Simulation summary

Task: estimate the AM05 result for tungsten molybdenum nitride (W2MoN3) (space group P3m1, #156) ((0001)-plane biaxial strain: +1%).
Answer: V/N 11.7 Å³ per atom

Q: What does PET-OMAD-S (machine-learned potential) give for intermetallic Co3RhAl4 (space group Im-3m, #229)?
A: The V/N is 11.8 Å³ per atom.

Task: estimate the PET-OMat-S (machine-learned potential) result for ordered ZnSe0.5S0.5 (space group P3m1, #156) (uniaxial strain ε = -2% along [11-20]).
Answer: V/N 21.7 Å³ per atom

Measurements on unstrained CaPdF6 (R-3) find a volume of 14.18 Å³/atom (diffraction).
Task: estimate the MACE-MPA-0 (machine-learned potential) result for calcium palladium fluoride (CaPdF6) (space group R-3, #148) ((0001)-plane biaxial strain: -3%).
Answer: V/N 15.7 Å³ per atom

In experiments on SiC (24-layer polytype, R3m), the volume is 10.37 Å³/atom (diffraction).
Task: estimate the AM05 result for carborundum (SiC) (space group Cm, #8).
Answer: V/N 10.4 Å³ per atom

Q: What does PBE+SOC give for CsCl-type lithium auride?
A: The V/N is 15.0 Å³ per atom.

Q: What does PET-OMat-S (machine-learned potential) give for Sn3SSe2 (space group I4/mmm, #139)?
A: The V/N is 26.9 Å³ per atom.

In experiments on NbRh (Pmma), the volume is 15.25 Å³/atom (diffraction).
Task: estimate the DFT (PBEsol) result for intermetallic NbRh (space group Pmma, #51).
Answer: V/N 15.4 Å³ per atom

Task: estimate the DFT (PBE) result for ordered Ga0.75Al0.25N (space group P3m1, #156) (pressurized to 10 GPa).
Answer: V/N 11.2 Å³ per atom

Task: estimate the r²SCAN+D3(BJ) result for TaSnS4 (space group P-3m1).
Answer: V/N 21.0 Å³ per atom

Task: estimate the PET-OMAD-S (machine-learned potential) result for TaZrCN (space group R3m).
Answer: V/N 11.4 Å³ per atom

As measured, SnS (Fm-3m) has a volume of 24.39 Å³/atom (diffraction).
Task: estimate the PW91 result for rock salt stannous sulfide.
Answer: V/N 24.8 Å³ per atom

Task: estimate the PET-MAD-S 1.6 (machine-learned potential) result for ordered AlP0.5As0.5 (space group F-43m, #216).
Answer: V/N 21.7 Å³ per atom

Task: estimate the DFT (PBEsol) result for Hg4Zn4S3Te5 (space group P3m1) (+2.4% uniaxial strain along [1-100]).
Answer: V/N 28.0 Å³ per atom

Q: What does DFT (PBE) give for yttrium aluminum nitride (YAl5N6) (space group C2/m, #12)?
A: The V/N is 9.6 Å³ per atom.

Task: estimate the PET-OMAD-S (machine-learned potential) result for ordered CdS0.6Se0.4 (space group Cm, #8) ((001)-plane biaxial strain: +1.5%).
Answer: V/N 26.3 Å³ per atom

Q: What does GFN1-xTB (tight binding) give for SnSi4C2Ge3 (space group Cm) (+1% uniaxial strain along [001])?
A: The V/N is 17.8 Å³ per atom.

Task: estimate the DFT (PBE) result for RbKSn2O3 (space group R-3m) (+1% biaxial strain in the (0001) plane).
Answer: V/N 24.4 Å³ per atom

Q: What does DFT (PBEsol) give for hafnium zirconium chromium nitride (HfZrCrN3) (space group Imm2, #44) (remark: doubtful)?
A: The V/N is 10.6 Å³ per atom.

Q: What does DFT (PBE) give for strontium titanium tin silicide (SrTiSn2Si2) (space group Amm2, #38)?
A: The V/N is 23.3 Å³ per atom.

Q: What does DFT (PBEsol) give for TiVCSi (space group R3m)?
A: The V/N is 12.0 Å³ per atom.

Experimentally, ZnCl2 (P21/c) has a volume of 25.10 Å³/atom (diffraction).
Task: estimate the PBE+D3(BJ) result for ZnCl2 (space group P42/nmc).
Answer: V/N 24.1 Å³ per atom

Q: What does DFT (PBE) give for Ti2MoN3 (space group I4/mmm)?
A: The V/N is 9.8 Å³ per atom.

As measured, GdH3O3 (P63/m) has a volume of 9.00 Å³/atom (diffraction).
Q: What does DFT (PBE) give for hexagonal GdH3O3?
A: The V/N is 9.2 Å³ per atom.

Task: estimate the DFT (r2SCAN) result for ordered Sn0.25Si0.25Ge0.5 (space group P-4m2, #115).
Answer: V/N 24.7 Å³ per atom

Q: What does DFT (PBEsol) give for cerium cobalt silicide (CeCoSi) (space group P4/nmm, #129)?
A: The V/N is 17.4 Å³ per atom.

Q: What does PET-OMAD-S (machine-learned potential) give for In6Sb5Bi (space group P-4m2, #115)?
A: The V/N is 35.1 Å³ per atom.

Task: estimate the MACE-MPA-0 (machine-learned potential) result for cobalt nickel silicide (CoNiSi4) (space group R-3m, #166) (uniaxial strain ε = +1.5% along [0001]).
Answer: V/N 13.2 Å³ per atom

Task: estimate the PBE+U result for BaNbMn4O8 (space group P4/m).
Answer: V/N 13.0 Å³ per atom

Q: What does PET-OMAD-S (machine-learned potential) give for HfMoN2 (space group Pnnm) (-1% uniaxial strain along [010])?
A: The V/N is 10.7 Å³ per atom.

Task: estimate the DFT (PBEsol) result for Au3Se2 (space group P-421m).
Answer: V/N 21.8 Å³ per atom

Experiment gives unstrained SiO2 (P3221) a volume of 12.56 Å³/atom (diffraction).
Task: estimate the DFT (r2SCAN) result for silicon(IV) oxide (SiO2) (space group P6322, #182) ((11-20)-plane biaxial strain: -1.5%).
Answer: V/N 15.0 Å³ per atom